Computed values

Within r2SCAN meta-GGA, BNbO4 (I4_1/amd, no. 141) is found to have a ρ of 5.229 g/cm^3, a mean distance to the closest neighbouring atom of 1.564 angstrom, a cell parameter a of 6.238 angstrom, a lattice constant c of 5.474 angstrom and an average Nb-site bond length (8 nearest neighbors) of 2.074 angstrom. Experiment gives BNbO4 (I41/amd) a density of 5.27 g/cm³ (zircon type, X-ray density) and a = 6.214, c = 5.476 Å (diffraction).
Within HSEsol, Ti2Ni3 (C2/m) (on the lattice of Ti2Au3) is found to have an electronic DOS in a window of about ±0.2 eV centered on the Fermi energy of 0.477 states/eV per atom.
In5AlAs2Sb4 (P3m1, no. 156) was studied in PET-OMat-S (machine-learned potential) (remark: without LO-TO splitting), where its maximum zone-center phonon frequency (no LO-TO splitting) equals 328 1/cm.
Sr2HfZrO6 (I4/m, no. 87) was studied in DFT-LDA, where its mean high-frequency relative permittivity equals 4.565, its static refractive index n(0) averaged over directions equals 2.137 and its linear birefringence (e-ray index minus o-ray index) equals 0.032.
La3N2S (P-3m1) was studied in WC, where its electronic DOS in a window of about ±0.2 eV centered on the Fermi energy equals 0.248 states/eV per atom.
Within HSE06 hybrid DFT, Rb4SnP2 (R-3m, no. 166) (remark: without LO-TO splitting) is found to have a maximum zone-center phonon frequency (no LO-TO splitting) of 321 1/cm.
Cu3GaS4 (I-42m, no. 121) was studied in MACE-MPA-0 (machine-learned potential), where its compression modulus equals 73 GPa.
Within r2SCAN+D3(BJ), Nb2O2IBr3 (P1) (+3% uniaxial strain along [010]) is found to have a cell parameter a of 3.876 angstrom, a lattice constant b of 7.389 angstrom, a lattice constant c of 7.295 angstrom, a ρ of 4.985 g/cm^3, a mean distance to the closest neighbouring atom of 2.261 angstrom and a smallest first-neighbour distance of oxygen of 1.824 angstrom.
Within HSE06 hybrid DFT, K2CdThTe3S (Pm, no. 6) is found to have a calculated band gap Eg of 2.06 eV.
Within PET-OMAD-S (machine-learned potential), TaNb5In2 (I4/mmm) (remark: without LO-TO splitting) is found to have a maximum zone-center phonon frequency (no LO-TO splitting) of 230 1/cm.
Within rev-vdW-DF2, BaCaBiBr (R-3m, no. 166) is found to have a compression modulus of 27 GPa.
Within PET-OMAD-S+D3(BJ) (machine-learned potential), CsKLi2Te2 (P4mm, no. 99) is found to have a volume of 29.5 Å³ per atom.
Within DFT (PBEsol), Cs2MgSnTe4 (I-42m, no. 121) is found to have a second-order elastic constant C13 of 7.57 GPa, a second-order elastic constant C33 of 44.73 GPa, a second-order elastic constant C44 of 8.11 GPa, a ν_VRH of 0.272, a longitudinal sound velocity vl (polycrystalline) of 2.385 km s⁻¹ and an aggregate shear-wave velocity VS of 1.336 km s⁻¹.
Within r2SCAN+D4, LaBr2 (R3m, no. 160) (-1.2% biaxial strain in the (0001) plane) (remark: doubtful: the average over energy may be far from the value at the Fermi level itself, and can even change the other way) is found to have an electronic DOS in a window of about ±0.2 eV centered on the Fermi energy of 1.460 states/eV per atom.
Within PET-OMat-S (machine-learned potential), TiTe (Pnma) is found to have a lowest q = 0 optical phonon frequency ν_opt (minus sign if imaginary) of 85.38 1/cm.
Sr2ZrFeO6 (Fm-3m, no. 225) was studied in r2SCAN meta-GGA, where its electronic DOS in a window of about ±0.2 eV centered on the Fermi energy equals 0.152 states/eV per atom, its spin polarisation of the electronic states near the Fermi level equals 99.96 % and its maximum spin magnetic moment on a single atom equals 3.418 μB.
Cu2GaIn3 (P-4m2) was studied in vdW-DF2, where its electronic DOS in a window of about ±0.2 eV centered on the Fermi energy equals 0.342 states/eV per atom.
Within r2SCANh, ordered Mg0.5Cd0.5Te (P-4m2, no. 115) is found to have a calculated minimum vertical band gap of 2.489 eV.
Within r2SCAN meta-GGA, Rb3ClBr2 (P-3m1, no. 164) (remark: without LO-TO splitting) is found to have a maximum zone-center phonon frequency (no LO-TO splitting) of 137 1/cm.
Within PET-MAD-S 1.6 (machine-learned potential), rock-salt SnTe (Fm-3m) (-1.5% uniaxial strain along [001]) (remark: without LO-TO splitting) is found to have a maximum zone-center phonon frequency (no LO-TO splitting) of 36 1/cm. In experiments on unstrained SnTe (rock salt, Fm-3m), the zone-centre TO phonon is 3.2 meV (4 K).
Within r2SCAN+D3(BJ)-ATM, YLuNb2O8 (Cm, no. 8) is found to have an electron band mass of 1.22 m_e.
Within DFT (PBEsol), MoSe3 (Imma, no. 74) (remark: without LO-TO splitting) is found to have a maximum zone-center phonon frequency (no LO-TO splitting) of 280 1/cm.
Within HSE06 hybrid DFT, GaPO4 (I-4, no. 82) is found to have a calculated minimum vertical band gap of 7.011 eV. As measured, GaPO4 (P3121) has a band gap of 7.1 eV.
Within HSE06 hybrid DFT, GaAl3AsSb3 (R3m, no. 160) (+3% uniaxial strain along [1-100], other dimensions held) is found to have a calculated band gap Eg of 0.63 eV.